Computed values

DFT-r2SCAN run on LaRhIn5 (P4/mmm) finished: cell parameter a = 4.710 angstrom, c-axis length = 7.639 angstrom [expt.: a = 4.673, c = 7.59 Å (single crystal, single-crystal X-ray diffraction)]
DFT-r2SCAN run on rock-salt InN (Fm-3m), (001) surface, 11.6 Å film finished: surface energy = 0.99 J m-2
DFT-HSE06 run on BiSbSeTe2, neutral Te vacancy (next to 3 Sb) in a sheet, 35-atom cell finished: computed largest energy gap near the Fermi level = 0.708 eV, computed highest occupied to lowest unoccupied eigenvalue gap = 0.708 eV
PBE0@PBE run on 3C-silicon carbide (1 1 0), hydrogen-terminated film, 9.2 Å thick finished: computed band gap = 3.61 eV [expt.: bulk SiC (β (cubic, diamond-type), F-43m): band gap = 2.2 eV]
DFT-PBE run on MgSc3In3HfO12 (C2) finished: electron band mass = 0.49 m₀
DFT-PBEsol run on NbMoN2 (11-20) (P-6m2), 7.3 Å thin film finished: surface energy = 2.02 J m-2
DFT (LDA) run on ordered W0.5Mo0.5GeSi, film, in (100) orientation,, thickness ≈ 8 Å, indices referred to the ordered cell, Sn substituted for the outermost Ge finished: work function = 4.48 eV
DFT-PBE run on B20 RuGe (0 0 1) (P2_13), 4.8 Å thin film finished: work function = 4.63 eV
PET-MAD-S 1.6 (machine-learned potential) run on rock-salt potassium chloride (Fm-3m) finished: atomic volume = 31.1 Å^3/atom [expt.: volume = 31.15 Å³/atom (diffraction)]
DFT (LDA) run on Ta2NbC3 (10-10) (P-3m1), 10.9 Å thin film finished: N(E) within ~0.2 eV of EF = 0.404 states/eV per atom
PBE0 run on Sc2CSe (R3m) finished: computed direct gap Eg,dir = 2.188 eV
PBE0@PBE run on cotunnite-type lead fluoride (0 1 0), 3.9 Å thin film finished: IP = 8.28 eV
DFT-r2SCAN run on ordered W0.5Mo0.5Se0.25S0.75Te, atomically thin sheet finished: electron band mass = 0.53 m₀
HSE06@PBE run on thortveitite-type cadmium pyroarsenate (1 1 0) (C2/m), 16.4 Å thin film finished: computed band gap = 3.52 eV
HSE06@PBE run on Cd3SSeTe (Cm), (010) surface, 8.7 Å film finished: electron affinity = 3.87 eV
DFT-PBEsol run on Na6SO5 (P3) finished: atomic volume = 13.9 Å^3/atom